Computed values

Compound & Symmetry & Case & Theory & Remark & Volume [Å³/atom] & observed \\
\hline
Ga$_{7}$PAs$_{6}$ & I-4m2, tetragonal & - & HISS & - & 22.1 & - \\
Rh & R-3m, rhombohedral & - & MEAM (force field) & - & 13.7 & Rh (Fm-3m): volume 13.75 Å³/atom (diffraction) \\
Cs$_{3}$PS$_{3}$ & R3m, rhombohedral & - & DFT-HSE06 & - & 35.5 & - \\
Nb$_{3}$CrMo$_{4}$ & P4/mmm, tetragonal & - & PET-OMat-S (machine-learned potential) & - & 16.2 & - \\
SrIr5 & P6/mmm & - & SCAN & - & 17.1 & - \\
ordered Ga$_{0.25}$Al$_{0.75}$N & I-42m, tetragonal & - & PET-OMAD-S (machine-learned potential) & - & 10.7 & - \\
Ag$_{2}$CdSnS$_{4}$ & I-42m, tetragonal & - & SevenNet-0+D3(BJ) (machine-learned potential) & - & 24.3 & - \\
Fr2NbSeCl5 & I4mm & -3% uniaxial strain along [001] & PET-MAD-S 1.6 (machine-learned potential) & - & 31.3 & - \\
ordered Zr4Hf0.5Ti0.5Ga & #139 & - & DFT-PBEsol & - & 20.5 & - \\
BaZrO3 & I4/mcm & -3% biaxial strain in the (001) plane & rVV10 & - & 14.7 & unstrained BaZrO3 (Pm-3m): volume 14.73 Å³/atom (diffraction) \\
HfPt$_{2}$Au & I4/mmm, tetragonal & (001) plane strained biaxially by -0.5% & DFT-r2SCAN & - & 16.6 & - \\
MgTe & F-43m, cubic & (111) plane strained biaxially by -3% & PET-OMAD-S (machine-learned potential) & - & 32.2 & unstrained MgTe (P63mc): volume 33.00 Å³/atom (diffraction) \\
NaCaAsO$_{4}$ & I-4, tetragonal & - & DFT (LDA) & - & 16.6 & NaCaAsO4 (Pnma): volume 14.32 Å³/atom (173 K, diffraction) \\
LaSeCl & Pnma & - & DFT-r2SCAN & - & 25.5 & - \\
SrIrRhO$_{6}$ & P312, trigonal & - & AM05 & - & 13.8 & - \\
Ba3Lu2O7 & I4/mmm & - & r2SCAN+SOC & - & 16.6 & - \\
HfSe$_{3}$ & P2$_{1}$/m, monoclinic & +0.75% strain applied along the [010] axis & rVV10 & - & 24.5 & - \\
Cu$_{4}$Hg$_{2}$SiGeS$_{8}$ & Pm, monoclinic & +1% strain applied along the [100] axis & DFT-PBEsol & - & 19.2 & - \\
zinc-blende AlP & F-43m, cubic & (111) plane strained biaxially by +1.5% & DFT-PBEsol & - & 20.9 & - \\
MgMnNi4Au2N2 & #139 & - & r2SCAN+rVV10 & not the ground state & 11.6 & - \\
FrLiS & Cmcm, orthorhombic & - & DFT-r2SCAN & - & 36.7 & - \\
NaCuSe & Cmcm & at 6 GPa & r2SCAN+D3(BJ)-ATM & - & 18.1 & NaCuSe (P4/nmm) at ambient pressure: volume 19.11 Å³/atom (diffraction) \\
Cu$_{2}$HgSnSTe$_{3}$ & Cm, monoclinic & pressurized to 3 GPa & HSEsol & - & 25.7 & - \\
zinc-blende GaN & F-43m & +3% biaxial strain in the (110) plane & PET-OMat-S (machine-learned potential) & - & 12.3 & unstrained GaN (P63mc): volume 11.52 Å³/atom (diffraction) \\
Mo2P3 & P-6m2 & +1.5% biaxial strain in the (0001) plane & revTPSS & - & 15.7 & - \\
SiS$_{2}$ & P2$_{1}$/c, monoclinic & - & HSE06+D3(BJ) & - & 21.8 & SiS2 (I-42d): volume 21.34 Å³/atom (diffraction) \\
CsAgH$_{2}$I$_{4}$ & I422, tetragonal & - & PET-MAD-S 1.6 (machine-learned potential) & - & 33.7 & - \\
RbCaSbI$_{6}$ & P312, trigonal & - & DFT-PBEsol & - & 46.7 & - \\
Ga2Al2TeS3Se2 & P1 & - & MACE-MPA-0 (machine-learned potential) & - & 25.8 & - \\
CoCuPd$_{8}$ & Cmmm, orthorhombic & pressurized to 9 GPa & GAM & - & 14.4 & - \\
SrIrZn & Imma, orthorhombic & - & optB86b-vdW & - & 19.5 & - \\
ordered InSe$_{0.25}$S$_{0.75}$ & Cm, monoclinic & - & HSE06+D3(BJ) & - & 26.2 & - \\